DFT results

Formula & Symmetry & System & Functional & Formation enthalpy [eV/atom] & observed \\
\hline
Sr$_{2}$Ag$_{2}$NiO$_{2}$Se$_{2}$ & #139 & - & r2SCAN+rVV10 & -1.53 & - \\
Nb3Si2 & P4/mbm & - & r2SCAN+rVV10 & -0.72 & - \\
CeZnPO & #166 & - & r²SCAN & -2.05 & - \\
Tl$_{3}$AgTe$_{2}$ & #14 & - & r2SCAN+rVV10 & -0.30 & formation enthalpy = -149.1 kJ/mol, or -0.2576 eV/atom (298 K, EMF) \\
K$_{2}$CuP$_{4}$O$_{12}$ & #14 & - & r²SCAN & -2.20 & - \\
RbSr$_{23}$Zr$_{4}$O$_{32}$ & #65 & - & r2SCAN0 & -3.07 & - \\
Mn$_{5}$Si$_{3}$ & #193 & - & GGA-PBEsol & -0.37 & formation enthalpy = -200.9 kJ/mol (298 K) \\
beryllium arsenide & #137 & nonmagnetic calculation & r2SCAN+rVV10 & -0.17 & - \\
Ca5Ge3O11 & P-1 & - & r2SCAN+rVV10 & -2.77 & - \\
CeIrSi & P213 & - & r²SCAN & -1.04 & - \\
Zr$_{2}$GeAsTe$_{2}$ & #115 & - & GGA-PBEsol & -0.91 & - \\
Lu3Hg5Tl & P63/mcm & - & r²SCAN & -0.35 & - \\
D03 LaMg$_{3}$ & - & - & r²SCAN & -0.15 & formation enthalpy = -12.9 kcal/mol (298 K) \\
Sr$_{8}$Mn$_{3}$N$_{8}$ & #12 & - & r²SCAN & -0.85 & - \\
MoSI & #216 & - & r²SCAN & -0.73 & - \\
AgBi$_{3}$Ta$_{12}$O$_{36}$ & #1 & - & r²SCAN & -2.69 & - \\
CaCo3O(PO4)3 & P21/m & - & r2SCAN+U & -2.15 & - \\
post-perovskite aluminum oxide & - & - & r2SCAN+rVV10 & -3.08 & Al2O3 (α, R-3c): formation enthalpy = -1669.8 kJ/mol (298 K) \\
Cu8Ir(BC2N2)(BC4N4)7(CN)N & P1 & - & r²SCAN & 0.26 & - \\
Sc3AgN (scandium silver nitride) & Imma, No. 74 & - & r²SCAN & -1.02 & - \\
K$_{2}$SnTe$_{3}$ & #64 & - & r2SCAN+rVV10 & -0.84 & - \\
Ti5MnSb2 & I4/mcm & - & r²SCAN & -0.45 & - \\
Fe$_{3}$NiSi & #198 & - & r²SCAN & -0.25 & - \\
Th$_{2}$GeI$_{2}$ & #166 & - & r2SCAN+D4 & -1.22 & - \\